First-principles data

Within HSE06+D3, SiIBr2 (C2/m) (on the lattice of GeIBr2) is found to have a calculated smallest direct gap of 4.682 eV and a hole effective mass (harmonic mean over directions) of 1.758 m₀. vacancy-ordered double perovskite Cs2TeCl6 (Fm-3m) was studied in PBEsol, where its calculated smallest direct gap equals 2.786 eV. beta-GaSe (P63/mmc) (-0.5% uniaxial strain along [0001]) was studied in r2SCAN, where its calculated smallest direct gap equals 1.467 eV. In experiments on unstrained GaSe (P63/mmc), the smallest direct gap is 1.97 eV (powder, diffuse reflectance). Ga4NP3 (P3m1, trigonal) (6 GPa) was studied in HSE06, where its calculated smallest direct gap equals 0.170 eV. Within HSE06, HgCd3S3Te (P3m1) is found to have a calculated smallest direct gap of 0.258 eV. YTeF (P6_3/mmc, hexagonal) (+3.6% [11-20] uniaxial strain, lateral dimensions fixed) was studied in PBEsol, where its calculated smallest direct gap equals 0.966 eV. Within HSE06, LaBaNO (R3m, rhombohedral) (ε_biax = -0.8% in the (0001) plane) is found to have a calculated smallest direct gap of 1.875 eV and a hole effective mass (harmonic mean over directions) of 1.048 m₀. Pt2ZrS6 (C2/m, monoclinic) ([010] axis strained uniaxially by -1%) was studied in HSE06+D3, where its calculated smallest direct gap equals 1.960 eV, its total energy per atom referenced to zero strain equals 1.126 meV/atom and its uniaxial stress σ (positive in tension) equals -1.724 GPa.